Computed values

1. K2AgAuSeS (Cm): TM average volume per atom 25.2 Å^3/atom
2. Cs4IrO4 (C2/m, no. 12): SevenNet-0 (machine-learned potential) average volume per atom 26.5 Å^3/atom
3. Tl2ZnF4 (I4/mmm, no. 139): PET-MAD-S 1.6 (machine-learned potential) average volume per atom 16.7 Å^3/atom
4. Y2CI2 (R-3m, no. 166): PET-OMAD-S+D3(BJ) (machine-learned potential) average volume per atom 24.6 Å^3/atom
5. Mo2SSe3 (Pm): r2SCAN+rVV10 average volume per atom 20.6 Å^3/atom
6. AgCu4 (P4/mmm): r2SCAN meta-GGA average volume per atom 12.6 Å^3/atom
7. BaRh2In (P63/mmc, no. 194): GGA-PBEsol average volume per atom 25.1 Å^3/atom
8. Fe2O3 (R-3c): GGA-PBEsol (remark: doubtful: the run may have ended in a false, metastable or unconverged electronic or spin state) average volume per atom 8.4 Å^3/atom; vs measured: volume 10.04 Å³/atom (diffraction)
9. CsRb3Mg4P4 (I4mm, no. 107): HSE06 hybrid DFT average volume per atom 27.5 Å^3/atom
10. V3Mo2Rh (P4/mmm, no. 123): MACE-MPA-0 (machine-learned potential) average volume per atom 14.4 Å^3/atom
11. RhSb3Se4S4 (C2/m, no. 12): r2SCAN+D3(BJ) average volume per atom 23.4 Å^3/atom
12. Pt2Ni3Sn4 (P3m1, no. 156): GGA-PBEsol average volume per atom 17.2 Å^3/atom
13. Ta8Rh2GaSn (P422, no. 89): HSE06 hybrid DFT average volume per atom 17.5 Å^3/atom
14. Sr3Mg4La (P4/mmm, no. 123): GGA-PBEsol average volume per atom 33.7 Å^3/atom
15. Mg4Hf3ZrRh4Ga4 (P-43m, no. 215): PET-OMat-S (machine-learned potential) average volume per atom 17.1 Å^3/atom
16. SnSi (P63/mmc, no. 194): GFN1-xTB (tight binding) average volume per atom 27.3 Å^3/atom